Calculated properties

1. TaTe2 (space group P6_3/mmc, no. 194): DFT-LDA volume 25.1 Å³/atom; vs lab value: TaTe2 (C2/m): volume = 26.32 Å³/atom (diffraction)
2. Cs2LiAlI6 (space group P4/mmm): HSE06 hybrid DFT theoretical band gap 0.84 eV